DFT results

Within HSE06+BSE, YAlF6 in Fm-3m (+3% biaxial strain in the (001) plane) is found to have an E_B of the lowest-lying direct exciton of 2.351 eV, a first bright exciton energy E_X of 7.597 eV and a refractive index at λ = 589 nm from the Bethe–Salpeter equation of 1.449. pentafluorophosphorane (PF5) in No. 194 (at 1.5 gigapascals) was studied in HSE06+BSE, where its E_B of the lowest-lying direct exciton equals 3.591 eV, its first bright exciton energy E_X equals 7.497 eV and its refractive index at λ = 589 nm from the Bethe–Salpeter equation equals 1.411. silicon(IV) oxide (SiO2) in No. 5 was studied in HSE06+BSE, where its E_B of the lowest-lying direct exciton equals 1.601 eV and its refractive index at λ = 589 nm from the Bethe–Salpeter equation equals 1.494. Measurements on SiO2 (amorphous) find a refractive index of 1.45 (infrared). Measurements on SiO2 (α-quartz, P3121) find an exciton binding energy of 0.6 eV (single crystal, approximate, absorption edge minus first exciton peak). Ca4N2ClI in P-6m2 was studied in G0W0+BSE, where its E_B of the lowest-lying direct exciton equals 0.673 eV, its first bright exciton energy E_X equals 3.300 eV and its refractive index at λ = 589 nm from the Bethe–Salpeter equation equals 2.319. Within G0W0+BSE, RbK2ReO4 in No. 82 is found to have an E_B of the lowest-lying direct exciton of 2.731 eV and a first bright exciton energy E_X of 4.236 eV. CsHF in C2/m (+1.5% uniaxial strain along [100], other dimensions held) was studied in HSE06+BSE, where its E_B of the lowest-lying direct exciton equals 1.367 eV, its first bright exciton energy E_X equals 5.970 eV and its refractive index at λ = 589 nm from the Bethe–Salpeter equation equals 1.560. Within HSE06+BSE, silicon(IV) sulfide (SiS2) in No. 33 is found to have an E_B of the lowest-lying direct exciton of 0.539 eV and a refractive index at λ = 589 nm from the Bethe–Salpeter equation of 2.479. Within HSE06+BSE, sulfur(IV) oxide (SO2) in No. 41 (at 1 gigapascals) is found to have an E_B of the lowest-lying direct exciton of 3.611 eV and a first bright exciton energy E_X of 1.433 eV. CdHe2TiF6 in No. 225 was studied in HSE06+BSE, where its E_B of the lowest-lying direct exciton equals 3.345 eV, its first bright exciton energy E_X equals 4.503 eV and its refractive index at λ = 589 nm from the Bethe–Salpeter equation equals 1.633. Within HSE06+BSE, nitrate of potash (KNO3) in No. 155 is found to have an E_B of the lowest-lying direct exciton of 5.044 eV. Within HSE06+BSE, M-fergusonite lutetium orthoniobate ((001) plane strained biaxially by -1%) (remark: doubtful) is found to have an E_B of the lowest-lying direct exciton of 0.837 eV, a first bright exciton energy E_X of 4.907 eV and a refractive index at λ = 589 nm from the Bethe–Salpeter equation of 2.253. InMoO4F in No. 12 was studied in HSE06+BSE, where its E_B of the lowest-lying direct exciton equals 2.173 eV, its first bright exciton energy E_X equals 3.838 eV and its refractive index at λ = 589 nm from the Bethe–Salpeter equation equals 1.823. Within HSE06+BSE, Sc3YO6 in No. 148 is found to have an E_B of the lowest-lying direct exciton of 0.670 eV, a first bright exciton energy E_X of 5.257 eV and a refractive index at λ = 589 nm from the Bethe–Salpeter equation of 2.125. SiCl3 in R-3 was studied in HSE06+BSE, where its E_B of the lowest-lying direct exciton equals 2.051 eV, its first bright exciton energy E_X equals 4.517 eV and its refractive index at λ = 589 nm from the Bethe–Salpeter equation equals 1.732. KBe2BO3F2 in R32 was studied in HSE06+BSE, where its E_B of the lowest-lying direct exciton equals 1.360 eV and its refractive index at λ = 589 nm from the Bethe–Salpeter equation equals 1.552. Measurements on it find a refractive index of 1.4044 (at 400 nm, along c). BiAlF6 in No. 148 was studied in HSE06+BSE, where its E_B of the lowest-lying direct exciton equals 1.567 eV, its first bright exciton energy E_X equals 5.594 eV and its refractive index at λ = 589 nm from the Bethe–Salpeter equation equals 1.612. Within G0W0+BSE, ReO3-type calcium zirconium hexafluoride is found to have an E_B of the lowest-lying direct exciton of 3.965 eV, a first bright exciton energy E_X of 7.907 eV and a refractive index at λ = 589 nm from the Bethe–Salpeter equation of 1.384. TlInSeCl6 in No. 82 was studied in G0W0+BSE, where its E_B of the lowest-lying direct exciton equals 0.462 eV and its refractive index at λ = 589 nm from the Bethe–Salpeter equation equals 2.275. Within G0W0+BSE, wolframite-type ScNbO4 in P2/c is found to have an E_B of the lowest-lying direct exciton of 0.656 eV, a first bright exciton energy E_X of 4.766 eV and a refractive index at λ = 589 nm from the Bethe–Salpeter equation of 2.336. Within HSE06+BSE, aluminum orthoniobate (AlNbO4) in No. 216 is found to have an E_B of the lowest-lying direct exciton of 2.928 eV, a first bright exciton energy E_X of 4.158 eV and a refractive index at λ = 589 nm from the Bethe–Salpeter equation of 1.611. Within G0W0+BSE, InMnGaF6 in P312 is found to have an E_B of the lowest-lying direct exciton of 1.697 eV and a refractive index at λ = 589 nm from the Bethe–Salpeter equation of 1.554. CsLiGeF6 in No. 149 ((0001) plane strained biaxially by +1.5%) was studied in HSE06+BSE, where its E_B of the lowest-lying direct exciton equals 3.038 eV, its first bright exciton energy E_X equals 6.424 eV and its refractive index at λ = 589 nm from the Bethe–Salpeter equation equals 1.467. Within HSE06+BSE, beryllium monoxide (BeO) in No. 176 is found to have an E_B of the lowest-lying direct exciton of 0.817 eV, a first bright exciton energy E_X of 7.427 eV and a refractive index at λ = 589 nm from the Bethe–Salpeter equation of 1.692. In the lab, BeO (hexagonal, P63mc) shows a refractive index of 1.719 (293 K). In the lab, BeO (wurtzite, P63mc) shows an exciton binding energy of 175 meV. HfNF in No. 166 was studied in HSE06+BSE, where its E_B of the lowest-lying direct exciton equals 0.550 eV and its refractive index at λ = 589 nm from the Bethe–Salpeter equation equals 2.346. Within HSE06+BSE, Li2BaTiO4 in No. 121 (uniaxial strain ε = +1.5% along [001]) is found to have an E_B of the lowest-lying direct exciton of 1.584 eV, a first bright exciton energy E_X of 4.903 eV and a refractive index at λ = 589 nm from the Bethe–Salpeter equation of 2.019. Within HSE06+BSE, BaMg2P2O8 in No. 147 (with the lattice vectors of SrMg2P2O8) is found to have an E_B of the lowest-lying direct exciton of 1.154 eV, a first bright exciton energy E_X of 5.668 eV and a refractive index at λ = 589 nm from the Bethe–Salpeter equation of 1.649. Within G0W0+BSE, NaLiSrSiO4 in No. 82 is found to have an E_B of the lowest-lying direct exciton of 0.764 eV, a first bright exciton energy E_X of 6.660 eV and a refractive index at λ = 589 nm from the Bethe–Salpeter equation of 1.747. Within HSE06+BSE, YHBrI in P63mc is found to have an E_B of the lowest-lying direct exciton of 0.529 eV, a first bright exciton energy E_X of 3.771 eV and a refractive index at λ = 589 nm from the Bethe–Salpeter equation of 2.387. NaLiCdTiO4 in No. 82 was studied in HSE06+BSE, where its E_B of the lowest-lying direct exciton equals 0.764 eV, its first bright exciton energy E_X equals 4.459 eV and its refractive index at λ = 589 nm from the Bethe–Salpeter equation equals 1.993. In2HfCl2Br4 in C2/m was studied in HSE06+BSE, where its E_B of the lowest-lying direct exciton equals 0.644 eV, its first bright exciton energy E_X equals 3.077 eV and its refractive index at λ = 589 nm from the Bethe–Salpeter equation equals 2.417. rubidium hexachlorozirconate (Rb2ZrCl6) in No. 164 was studied in G0W0+BSE, where its E_B of the lowest-lying direct exciton equals 1.967 eV, its first bright exciton energy E_X equals 5.134 eV and its refractive index at λ = 589 nm from the Bethe–Salpeter equation equals 1.742. PbTiF6 in No. 225 (with the lattice vectors of CaTiF6) was studied in HSE06+BSE, where its E_B of the lowest-lying direct exciton equals 1.236 eV and its refractive index at λ = 589 nm from the Bethe–Salpeter equation equals 1.835.